1. orthorhombic Y2NiBiO7 (Imma, #74): PBE+U ΔE_f -2.47 eV per atom
2. monoclinic MnRhSb6 (C2/m, #12): DFT-PBEsol average Rh-site bond length (6 nearest neighbors) 2.608 Å
3. ordered W0.5Mo0.5O3, isolated sheet: PBEsol+SOC (remark: doubtful) electron affinity 7.10 eV
4. CoPt3Al6 (P3m1), +2.4% biaxial strain in the (0001) plane, other dimensions held: LAK theoretical VBM–CBM gap 0.00 eV
5. trigonal Ag2PbSbI (P3m1, #156): HSE06@PBE theoretical minimum direct band gap 1.145 eV
6. trigonal NiCuSn3 (P3m1, #156): DFT-PBE ρλ along the c-axis 9.222 10⁻¹⁶ Ω m²
7. monoclinic ordered AlP0.5As0.5 (Cm, #8), (001)-plane biaxial strain: +1.6%: PET-OMat-S (machine-learned potential) atomic volume 22.7 A^3/atom
8. WMoS4 (Pm), -0.5% biaxial strain in the (001) plane: PBE+D3(BJ) ε(0) 12.4
9. cotunnite-type BaH2: HSE06@PBE theoretical minimum direct band gap 4.388 eV
10. LaCo3Ga2 (P6/mmm): DFT-PBE maximum spin magnetic moment on a single atom 0.710 Bohr magnetons
11. rhombohedral ordered Ba0.5Sr0.5TiO3 (R3m, #160), (0001)-plane biaxial strain: +1.5%: DFT-r2SCAN theoretical minimum direct band gap 2.581 eV; vs measured: Ba0.5Sr0.5TiO3 (alloy, Pm-3m): smallest direct gap 3.96 eV (film, optical transmittance)
12. SnGeO4 (Cmmm): SevenNet-0 (machine-learned potential) atomic volume 11.1 A^3/atom
13. hexagonal Au2PdSn (P-6m2, #187): DFT (LDA) ΔE_f 0.00 eV per atom
14. cubic BaSnO3 (Pm-3m), +3% biaxial strain in the (111) plane: PET-MAD-S 1.6 (machine-learned potential) elastic strain energy 23.95 meV/atom, mean in-plane stress σ_∥ (positive = tensile) 8.694 GPa
15. tetragonal Sr2ZrSnO6 (P4/mmm, #123): DFT-PBEsol ΔE_f -2.83 eV per atom
16. Si2CGe (Pm): DFT-PBEsol a 5.771 Å, cell length b 3.462 Å, lattice parameter c 6.130 Å, theoretical density 3.818 g/cm^3, mean nearest-neighbour distance 2.051 Å, ∠(a, c) of the conventional cell 90.22 °